Computed values

TaNb3Sb4 (space group Pmm2) / PBEsol / mass density 9.480 g/cm^3 / average nearest-neighbor distance ⟨dNN⟩ 2.775 Å / unit cell dimension a 3.700 Å / b lattice parameter 3.709 Å / c 12.09 Å / Sb-site bond length averaged over the 6 nearest neighbours 2.784 Å
Pb2CGe (space group #160) / PBEsol / mass density 9.797 g/cm^3 / average nearest-neighbor distance ⟨dNN⟩ 2.316 Å / unit cell dimension a 3.291 Å / c 27.06 Å / average distance from the Pb site to its first coordination shell 3.036 Å
LaNaO2 (space group #166) / PBE / mass density 3.955 g/cm^3 / average nearest-neighbor distance ⟨dNN⟩ 2.235 Å / unit cell dimension a 3.777 Å / c 19.77 Å / Na-site bond length averaged over the 2 nearest neighbours 2.160 Å
MgZnTe2 (space group P3m1) / PBE / mass density 4.476 g/cm^3 / average nearest-neighbor distance ⟨dNN⟩ 2.725 Å / unit cell dimension a 4.471 Å / c 14.78 Å / Te-site bond length averaged over the 4 nearest neighbours 2.750 Å
copper (space group #225), +1% biaxial strain in the (001) plane / PBEsol / mass density 9.296 g/cm^3 / average nearest-neighbor distance ⟨dNN⟩ 2.514 Å / shortest center-to-vertex distance in the Cu coordination polyhedron 2.514 Å / longest center-to-vertex distance in the Cu coordination polyhedron 2.541 Å [experiment: unstrained Cu (cubic, Fm-3m): density = 8.96 g/cm³ (298 K)]
PdPtS2 (space group #12) / PBE+D3(BJ) / mass density 8.885 g/cm^3 / average nearest-neighbor distance ⟨dNN⟩ 2.304 Å / unit cell dimension a 12.47 Å / b lattice parameter 3.581 Å / c 6.201 Å / conventional unit-cell parameter β 99.24 °
Cs2AgBiBr6 (space group Fm-3m) / PBEsol / mass density 5.037 g/cm^3 / average nearest-neighbor distance ⟨dNN⟩ 3.002 Å / unit cell dimension a 11.19 Å / Ag-site bond length averaged over the 6 nearest neighbours 2.753 Å [experiment: a = 11.271 Å (double perovskite)]
Tl2InScF6 (space group #225) / PBEsol / mass density 6.136 g/cm^3 / average nearest-neighbor distance ⟨dNN⟩ 2.298 Å / unit cell dimension a 9.040 Å / Sc-site bond length averaged over the 6 nearest neighbours 2.007 Å
RuSi2 (space group Fm-3m) / LDA / mass density 5.929 g/cm^3 / average nearest-neighbor distance ⟨dNN⟩ 2.427 Å / unit cell dimension a 5.606 Å / Ru-site bond length averaged over the 8 nearest neighbours 2.427 Å
KPbCl3 (space group Pm-3m) / PBEsol / mass density 3.346 g/cm^3 / average nearest-neighbor distance ⟨dNN⟩ 3.028 Å / unit cell dimension a 5.594 Å / Pb-site bond length averaged over the 6 nearest neighbours 2.797 Å
rock-salt PbTe (space group Fm-3m) / PBE / mass density 7.851 g/cm^3 / average nearest-neighbor distance ⟨dNN⟩ 3.284 Å / unit cell dimension a 6.567 Å / Pb-site bond length averaged over the 6 nearest neighbours 3.284 Å [experiment: density = 8.2459 g/cm³ (altaite, 298 K, X-ray), a = 6.45 Å (single crystal, single-crystal X-ray diffraction)]
InGa2P3 (space group #156) / PBEsol / mass density 4.406 g/cm^3 / average nearest-neighbor distance ⟨dNN⟩ 2.395 Å / unit cell dimension a 3.932 Å / c 19.54 Å / P-site bond length averaged over the 4 nearest neighbours 2.421 Å
ordered Cd0.5Mg0.25Zn0.25Te (space group #42) / PBE / mass density 5.033 g/cm^3 / average nearest-neighbor distance ⟨dNN⟩ 2.749 Å
TaW (space group #221) / PBEsol / mass density 18.33 g/cm^3 / average nearest-neighbor distance ⟨dNN⟩ 2.779 Å / unit cell dimension a 3.209 Å / d_min(W–any atom) 2.779 Å
In3PAs2 (space group #44) / PBEsol / mass density 5.330 g/cm^3 / average nearest-neighbor distance ⟨dNN⟩ 2.579 Å / unit cell dimension a 4.259 Å / b lattice parameter 12.78 Å / c 6.015 Å / In-site bond length averaged over the 4 nearest neighbours 2.607 Å
alpha-zirconium (space group #194) / PBEsol / mass density 6.733 g/cm^3 / average nearest-neighbor distance ⟨dNN⟩ 3.151 Å / unit cell dimension a 3.187 Å / c 5.115 Å / Zr-site bond length averaged over the 12 nearest neighbours 3.169 Å [experiment: density = 6.49 g/cm³ (hexagonal), a = 3.22 Å (hcp, 298 K)]
tungsten carbide (space group #186) / PBEsol / mass density 13.16 g/cm^3 / average nearest-neighbor distance ⟨dNN⟩ 1.972 Å / unit cell dimension a 3.091 Å / c 5.973 Å / C-site bond length averaged over the 4 nearest neighbours 2.033 Å [experiment: WC (P-6m2): density = 15.7 g/cm³ (pore-free)]
IrNi3Ge4 (space group #11) / PBE / mass density 9.511 g/cm^3 / average nearest-neighbor distance ⟨dNN⟩ 2.388 Å / unit cell dimension a 5.999 Å / b lattice parameter 3.524 Å / c 10.88 Å / conventional unit-cell parameter β 90.01 °
TiCoAl2 (space group #225) / PBE / mass density 4.790 g/cm^3 / average nearest-neighbor distance ⟨dNN⟩ 2.625 Å / unit cell dimension a 6.063 Å / Ti-site bond length averaged over the 8 nearest neighbours 2.625 Å
Co3Pt3Ni2 (space group #25) / PBEsol / mass density 14.84 g/cm^3 / average nearest-neighbor distance ⟨dNN⟩ 2.539 Å / unit cell dimension a 2.634 Å / b lattice parameter 3.583 Å / c 10.43 Å / Pt-site bond length averaged over the 12 nearest neighbours 2.600 Å
Zr3MoN4 (space group #65) / PBEsol / mass density 7.838 g/cm^3 / average nearest-neighbor distance ⟨dNN⟩ 2.236 Å / unit cell dimension a 6.300 Å / b lattice parameter 8.976 Å / c 3.189 Å / Zr-site bond length averaged over the 6 nearest neighbours 2.240 Å
WPb2 (space group #180) / PBE / mass density 14.54 g/cm^3 / average nearest-neighbor distance ⟨dNN⟩ 2.994 Å / unit cell dimension a 5.570 Å / c 7.627 Å / Pb-site bond length averaged over the 10 nearest neighbours 3.136 Å
YPdGa2 (space group #65) / PBE / mass density 6.968 g/cm^3 / average nearest-neighbor distance ⟨dNN⟩ 2.665 Å / unit cell dimension a 4.187 Å / b lattice parameter 18.30 Å / c 4.165 Å / Y-site bond length averaged over the 14 nearest neighbours 3.270 Å
PbHg2I6 (space group #160) / PBE+D3(BJ) / mass density 6.713 g/cm^3 / average nearest-neighbor distance ⟨dNN⟩ 3.106 Å / unit cell dimension a 4.364 Å / c 61.64 Å / Hg-site bond length averaged over the 6 nearest neighbours 3.051 Å
KAg3O2 (space group #164) / PBE / mass density 4.564 g/cm^3 / average nearest-neighbor distance ⟨dNN⟩ 2.329 Å / unit cell dimension a 5.772 Å / c 4.977 Å / K-site bond length averaged over the 18 nearest neighbours 3.725 Å
ordered Mg0.5Hg0.25Zn0.25S (space group #8) / PBEsol / mass density 4.111 g/cm^3 / average nearest-neighbor distance ⟨dNN⟩ 2.398 Å / unit cell dimension a 14.69 Å / b lattice parameter 3.987 Å / c 6.876 Å / conventional unit-cell parameter β 117.3 °
BAl3As4 (space group #38) / PBEsol / mass density 3.958 g/cm^3 / average nearest-neighbor distance ⟨dNN⟩ 2.277 Å / unit cell dimension a 3.847 Å / b lattice parameter 7.751 Å / c 11.02 Å / B-site bond length averaged over the 4 nearest neighbours 2.204 Å
ordered GaP0.75As0.25 (space group #8) / PBEsol / mass density 4.474 g/cm^3 / average nearest-neighbor distance ⟨dNN⟩ 2.363 Å / unit cell dimension a 12.88 Å / b lattice parameter 3.887 Å / c 6.726 Å / conventional unit-cell parameter β 100.1 °
WCu (space group #166) / PBEsol / mass density 14.80 g/cm^3 / average nearest-neighbor distance ⟨dNN⟩ 2.676 Å / unit cell dimension a 2.676 Å / c 13.42 Å / W-site bond length averaged over the 12 nearest neighbours 2.697 Å
ordered Ga0.125Al0.875N (space group #123) / PBEsol / mass density 4.565 g/cm^3 / average nearest-neighbor distance ⟨dNN⟩ 2.018 Å / unit cell dimension a 2.877 Å / c 16.29 Å / Ga-site bond length averaged over the 6 nearest neighbours 2.058 Å
aluminium tantalate (space group #36), at 6 GPa / PBEsol / mass density 6.607 g/cm^3 / average nearest-neighbor distance ⟨dNN⟩ 1.829 Å / Al-site bond length averaged over the 7 nearest neighbours 2.186 Å [experiment: AlTaO4 (alumotantite, Pbcn) at ambient pressure: density = 7.47 g/cm³]
PdCuCo4 (space group #123) / PBE / mass density 7.497 g/cm^3 / average nearest-neighbor distance ⟨dNN⟩ 2.374 Å / unit cell dimension a 4.146 Å / c 5.228 Å / Co-site bond length averaged over the 10 nearest neighbours 2.677 Å